DFT results

Calculations on chromium aluminium carbide MAX phase with r2SCAN yield a shear modulus G of 134 GPa and an E-modulus of 317 GPa. Experimentally, Cr2AlC (P63/mmc) has a shear modulus of 105 GPa (polycrystal, ultrasonic speeds of sound) and a Young's modulus of 282 GPa (polycrystal, 298 K, dense hot-pressed sample).

Calculations on GaZr₂NS₂ (space group P3̄m1) with r2SCAN yield a shear modulus G of 49 GPa and an E-modulus of 122 GPa.

With r2SCAN, we obtain for La₄Sc₄PS₁₀Cl (space group P1) a shear modulus G of 35 GPa and an E-modulus of 91 GPa.

Calculations on ordered CaMg₀.₅Cd₀.₅S₂ (space group P4/mmm) with r2SCAN+rVV10 yield a shear modulus G of 44 GPa and an E-modulus of 110 GPa.

With r2SCAN, we obtain for MgCrB₄ (space group Immm) a shear modulus G of 182 GPa and an E-modulus of 404 GPa.

Calculations on NbRuB (space group Pmma) with r2SCAN yield a shear modulus G of 146 GPa and an E-modulus of 375 GPa.

With r2SCAN+rVV10, we obtain for AuIn₃P₂Te₂ (space group P4̄m2) a shear modulus G of 21 GPa and an E-modulus of 56 GPa.

Calculations on tetragonal barium tin tetrafluoride with r2SCAN+U yield a shear modulus G of 17 GPa and an E-modulus of 42 GPa.

With r2SCAN, we obtain for ThHfPd₆ (space group P6₃/mmc) a shear modulus G of 66 GPa and an E-modulus of 175 GPa.

Calculations on Ho₃Cu₃AlSi₂ (space group Pnma) with r2SCAN yield a shear modulus G of 61 GPa and an E-modulus of 151 GPa.

With r2SCAN, we obtain for Ti₂Mo₄CoAl (space group R3̄m) a shear modulus G of 78 GPa and an E-modulus of 205 GPa.

With r2SCAN, we obtain for Pt₄Ga₃Ge₅ (space group P4̄3m) a shear modulus G of 27 GPa and an E-modulus of 75 GPa.

Calculations on magnesium metastannate (space group P3̄1c) with r2SCAN yield a shear modulus G of 77 GPa and an E-modulus of 197 GPa.

With r2SCAN, we obtain for CrMn₄Si₂ (space group P4/nmm) a shear modulus G of 73 GPa and an E-modulus of 181 GPa.

With r2SCAN+rVV10, we obtain for InAlTeO₆ (space group P3̄1c) a shear modulus G of 96 GPa and an E-modulus of 245 GPa.

Calculations on Pd3Au7 (space group C2/m) with r2SCAN yield a shear modulus G of 31 GPa and an E-modulus of 87 GPa.